When InAl₃Sb₂P₂ (P3m1) is calculated with DFT-LDA, the volume is 25 Å³/atom.

When ZrNbAs₂ (zirconium niobium arsenide) (P6̄m2) is calculated with PET-OMat-S (machine-learned potential), the bulk modulus is 128 GPa.

When CrIrS (chromium iridium sulfide) (Cmcm) is calculated with rVV10, the volume is 17 Å³/atom.

When Cd₃Zn₂Se₂S₂Te (Imm2) is calculated with HSE06 hybrid DFT, the highest zone-centre vibration of the computed cell is 308.2 cm⁻¹ and the energy of mixing from Cd3Zn2Se4Te and Cd3Zn2S4Te in the Imm2 structure is -1.534 meV/atom.

When K2PdF6 (P-3m1) is measured, the volume is 14.68 Å³/atom (diffraction). We ran vdW-DF2 on potassium hexafluoropalladate(IV) (K₂PdF₆) (P3̄m1) and found that its volume is 15 Å³/atom.

We ran BLYP+U on CoIr₃Sb₄S₄ (R3) and found that its computed smallest direct gap is 1.370 eV.

When VNbCN (P4/nmm) is calculated with DFT (PBEsol), the density is 7.217 g/cm³, the mean distance to the nearest neighbour is 2.056 Å, the lattice constant a is 3.017 Å, the lattice constant c is 8.590 Å and the mean distance from the Nb site to its 6 nearest neighbours is 2.162 Å.

We ran PET-OMAD-S (machine-learned potential) on the Al-Nb-Pt compound AlNbPt₂ (P4/mmm) and found that its formation energy is -0.8 eV/atom.

We ran HSE06+D3(BJ) on Ga₆Se₅S (P3m1) and found that its lowest optical phonon at the zone centre (negative if imaginary) is 19.37 cm⁻¹.

We ran DFT (PBEsol) on BaAu2Sn2 (I4/mmm) (+3% shear strain between [110] and [001]) and found that its density of states within about 0.2 eV of the Fermi level is 0.457 states/eV per atom, its energy relative to the unstrained cell is 1.990 meV/atom and its shear stress is 0.868 GPa.

We ran WC on CsK₂Cu₃As₂ (cesium potassium copper arsenide) (R3̄m) (at 2 GPa) and found that its computed smallest direct gap is 0.778 eV.

When the Ag-Cu-Ga compound AgCu₂Ga (P4/mmm) is calculated with SCAN, the density of states within about 0.2 eV of the Fermi level is 0.276 states/eV per atom and the mean Fermi velocity is 11.30 10⁵ m/s.

We ran HSE06 hybrid DFT on CaRhF₆ (calcium rhodium fluoride) (R3̄) (remark: doubtful: it relaxed to a cell whose proportions differ from the given one's by over 8%) and found that its largest spin moment on one atom is 0.687 μB.

We ran BLYP on BaZrSi₂O₇ (C2) and found that its mean electronic relative permittivity is 3.433 and its long-wavelength refractive index (mean over directions) is 1.853.

We ran DFT (PBEsol) on iron diboride (FeB₂) (Pnma) (at 20 GPa) and found that its lowest optical phonon at the zone centre (negative if imaginary) is 276.7 cm⁻¹, its mean lattice thermal conductivity at 300 K is 75.07 W/(m K) and its mean lattice thermal conductivity at 300 K with a single isotope of each element is 78.47 W/(m K).

We ran DFT (PBEsol) on the La-Fe-Ru-Co compound La₃FeRu₂Co₆ (C2/m) (remark: doubtful: it relaxed to a cell whose proportions differ from the given one's by over 8%) and found that its volume is 18 Å³/atom.

We ran HSE06 hybrid DFT on W2Pt (I4/mcm) (on the lattice of W2Co) and found that its lowest optical phonon at the zone centre (negative if imaginary) is 98.94 cm⁻¹.

When AuCuF₆ (gold copper fluoride) (R3̄) is calculated with SG4, the lowest optical phonon at the zone centre (negative if imaginary) is 67.25 cm⁻¹.

When D022 tantalum trialuminide (I4/mmm) (biaxially strained by +2% in the (001) plane, cell otherwise fixed) is calculated with EAM (force field), the lowest optical phonon at the zone centre (negative if imaginary) is 107.8 cm⁻¹.

As measured, SrTiO3 (Pm-3m) has a volume of 11.91 Å³/atom (diffraction). We ran MS-B86bl on strontium titanium trioxide (SrTiO₃) (R3̄) and found that its volume is 14 Å³/atom.

We ran HSE06 hybrid DFT on anti-K2NiF4-type Ca₄Sb₂O (using the Ca₄Bi₂O cell parameters) and found that its computed band gap is 1.6 eV.

We ran MACE-MPA-0 (machine-learned potential) on KSeO₄ (P1̄) and found that its bulk modulus is 17 GPa.

We ran DFT (PBEsol) on CsLi₂BiBr₆ (cesium lithium bismuth bromide) (R3̄) ((101̄0) biaxial strain, ε = +0.5%) and found that its static dielectric constant is 9.

When WRu2Ag (Cmcm) is calculated with DFT (PBEsol), the density of states within about 0.2 eV of the Fermi level is 1.018 states/eV per atom, the shear modulus (Hill average) is 88.63 GPa, the Young's modulus (Hill average) is 238.7 GPa, the Poisson's ratio (Hill average) is 0.346, the longitudinal speed of sound in a polycrystal is 5.168 km/s and the transverse speed of sound in a polycrystal is 2.506 km/s.